When CS$_{2}$ (carbon disulphide) (P4$_{2}$/mnm) (2 GPa) is calculated with HSE06+D3, the volume is 23.4 Å3/atom. When AgEuSF (P4/nmm) is calculated with SevenNet-0 (machine-learned potential), the volume is 19.0 Å3/atom. In the lab, Fe3Pd (Pm-3m) shows a volume of 13.91 Å³/atom (diffraction). When Fe3Pd (Immm) is calculated with PET-OMat-S (machine-learned potential), the volume is 12.9 Å3/atom. We ran r2SCAN on InWO$_{4}$ (P-3m1) and found that its volume is 18.3 Å3/atom. We ran HSEsol on CoPt$_{4}$Fe$_{5}$ (P4/mmm) and found that its volume is 13.3 Å3/atom. When Al$_{4}$Co$_{5}$Fe (P4/mmm) (10 GPa) is calculated with PET-OMat-S (machine-learned potential), the volume is 11.0 Å3/atom. We ran PBEsol on Ag$_{3}$RhBa$_{4}$ (R-3m) and found that its volume is 29.7 Å3/atom. When AlTaTi (P6$_{3}$/mmc) is calculated with PET-OMAD-S (machine-learned potential), the volume is 16.3 Å3/atom. When BaSrIrMg (R3m) (-2.4% biaxial strain in the (0001) plane) is calculated with PBEsol, the volume is 34.6 Å3/atom. When GaPdY (P-62m) ((0001)-plane biaxial strain: -1.6%) is calculated with r2SCAN, the volume is 19.3 Å3/atom. When IrFe$_{2}$B$_{3}$ (R32) is calculated with HSE06, the volume is 8.8 Å3/atom. We ran PBEsol on Mo$_{6}$TaNb$_{2}$ (C2/m) (uniaxial strain ε = -4.5% along [100]) and found that its volume is 15.8 Å3/atom. When Fe$_{3}$MnSi$_{4}$ (R3) ((0001)-plane biaxial strain: -0.8%) is calculated with MACE-MPA-0 (machine-learned potential), the volume is 10.9 Å3/atom. When Pt$_{5}$Pd (C2/m) (uniaxial strain ε = -2.25% along [010]) is calculated with CHGNet 0.3.0 (machine-learned potential), the volume is 15.6 Å3/atom. When C$_{18}$H$_{12}$P$_{4}$ (P-1) is calculated with PET-OMat-S+D3(BJ) (machine-learned potential), the volume is 12.4 Å3/atom. Experimentally, unstrained PbAu2 (Fd-3m) has a volume of 20.75 Å³/atom (diffraction). We ran EAM (force field) on PbAu$_{2}$ (Fd-3m) ((001)-plane biaxial strain: -0.5%) and found that its volume is 21.0 Å3/atom. When AgPd$_{4}$ (R-3m) (uniaxial strain ε = -2% along [11-20]) is calculated with EAM (force field), the volume is 15.1 Å3/atom. We ran HSE06 on Lu4Si3GeO14 (R-3m) and found that its volume is 10.1 Å3/atom. We ran BEEF-vdW on thortveitite-type scandium pyrogermanate (9 GPa) and found that its volume is 12.2 Å3/atom. When Na3VTe4 (R3m) (at 6 GPa) is calculated with r2SCAN, the volume is 25.5 Å3/atom. When PtNi$_{2}$IrSc$_{2}$ (P-1) is calculated with r2SCAN, the volume is 15.1 Å3/atom. When W$_{2}$Zr$_{5}$ (R-3m) is calculated with r2SCAN, the volume is 20.7 Å3/atom. When Y4Pt3Ga (Pmm2) (+1% biaxial strain in the (001) plane) is calculated with HISS+SOC, the volume is 22.7 Å3/atom. When C14 Os$_{2}$Y (P6$_{3}$/mmc) is calculated with PBEsol, the volume is 17.5 Å3/atom. We ran HSE06 on Hg$_{2}$Cd$_{3}$S$_{3}$Te$_{2}$ (I-4m2) (uniaxial strain ε = -1.2% along [001]) and found that its volume is 29.3 Å3/atom. When Gd2O3 (Ia-3) is measured, the volume is 15.70 Å³/atom (diffraction). When Gd$_{2}$O$_{3}$ (gadolinia) (P6$_{3}$/mmc) is calculated with LDA+U, the volume is 15.4 Å3/atom. We ran PBEsol on Ga$_{3}$V$_{2}$ (P-1) (remark: doubtful: it relaxed to a cell whose proportions differ from the given one's by over 8%) and found that its volume is 14.3 Å3/atom. We ran PBEsol on In2AlGaP2As2 (P2) and found that its volume is 24.0 Å3/atom. When NaKIn2O2 (Cm) is calculated with PBEsol, the volume is 20.4 Å3/atom. We ran PET-OMAD-S+D3(BJ) (machine-learned potential) on Na$_{5}$HF$_{4}$ (C2/m) ((010)-plane biaxial strain: -0.5%) and found that its volume is 12.0 Å3/atom. When CdSbO$_{2}$F (P2$_{1}$/m) (uniaxial strain ε = +1% along [010]) is calculated with HSE06+D3, the volume is 15.6 Å3/atom. When ZnSr$_{3}$O$_{4}$ (Pm-3m) is calculated with rigid-ion Morse (force field), the volume is 15.6 Å3/atom.